Simulation summary

SiGe3S6Se2 (P1, no. 1); r2SCAN+D3(BJ); enthalpy of formation: -0.48 eV/atom
MgZn3Te4 (P-4m2, no. 115); GW (G₀W₀@HSE06); theoretical direct gap Eg,dir: 2.865 eV; vs measured: MgZn3Te4 (alloy, F-43m): band gap = 2.4 eV (UV-vis-NIR transmittance)
SrCuSeF (P4/nmm, no. 129), uniaxially strained by +1% along [110]; HISS (remark: without LO-TO splitting); maximum zone-center phonon frequency (no LO-TO splitting): 307 1/cm
Cs2Na3H5 (C2/m); HSE06; theoretical direct gap Eg,dir: 3.911 eV
LiBaAgVSe4 (I-4, no. 82); MGGAC; magnetic moment per atom: 0.13 μ_B/atom
Sc2ZnO4 (R3m, no. 160); PBEsol; enthalpy of formation: -2.91 eV/atom
Sr2PdPtO6 (P312, no. 149); r2SCAN; enthalpy of formation: -1.67 eV/atom
In5P2AsN2 (R3m, no. 160); r2SCAN; electronic density of states near the Fermi level (within about 0.2 eV): 0.070 states/eV per atom
InAl3As4 (P-43m); PBEsol; volume: 24.1 Å3/atom
Pt4GaSn (P4/mmm); PBEsol; bulk modulus: 181 GPa
AlB4N5 (I-4, no. 82), at 8 gigapascals; BEEF-vdW; volume: 6.6 Å3/atom
PtCdAgZn (P4mm), on the lattice of PtAuAgZn; PBEsol; electronic density of states near the Fermi level (within about 0.2 eV): 0.298 states/eV per atom; Drude plasma energy ħω_p averaged over directions: 6.950 eV; ωp (basal plane): 6.744 eV; c-axis unscreened plasma energy: 7.346 eV; orientation-averaged ρλ product: 10.54 10⁻¹⁶ Ω m²; ab-plane ρ × λ: 10.71 10⁻¹⁶ Ω m²